Simulation summary

compound  space group  case  method  cell volume per atom [Å³/atom]  experimental value
In16 O40 Pb7 Ti1  Fmm2  -  r2SCAN meta-GGA  14.8  -
triplite-type Co₂(PO₄)F  C2/c  -  r2SCAN+U  11.1  -
Ag1 In1 Mg2 Se4  Cm  -  r2SCAN meta-GGA  27.1  -
Co1 Cu16 S8 Se24 Sn7 Zn8  P1  -  r2SCAN meta-GGA  22.0  -
La1 N2 Nb1  Pnma  -  r2SCAN meta-GGA  14.1  -
Ba24Sr7SnO32  R3m  -  r2SCAN0  20.2  -
cadmium pyrophosphate  P1̄  -  r2SCAN meta-GGA  12.2  volume 12.12 Å³/atom (292 K, diffraction)
Ba1 Cl1 N1 O3  Pnma  -  r2SCAN+rVV10  16.0  volume 16.41 Å³/atom (302 K, diffraction)
tantalum arsenide  Fm3̄m  NM calculation  r2SCAN meta-GGA  18.0  -
TaPd6In  P4/mmm  -  r2SCAN meta-GGA  15.6  -
B1 Ce1 Pt4  P6/mmm  -  r2SCAN meta-GGA  16.5  -
cesium heptafluorotungstate(VI)  Pa3̄  -  r2SCAN meta-GGA  16.7  -
La8 O26 Pb1 Si6 Sr1  P3  -  r2SCAN meta-GGA  14.1  -
Al3 Ba1 Cu2  Cmcm  -  r2SCAN+rVV10  18.9  -
Cu17 Sn2  R3̄m  -  r2SCAN+rVV10  12.9  -
tricalcium aluminate  P2₁  -  r2SCAN meta-GGA  13.7  Ca3Al2O6 (Pm-3m): volume 13.43 Å³/atom (diffraction)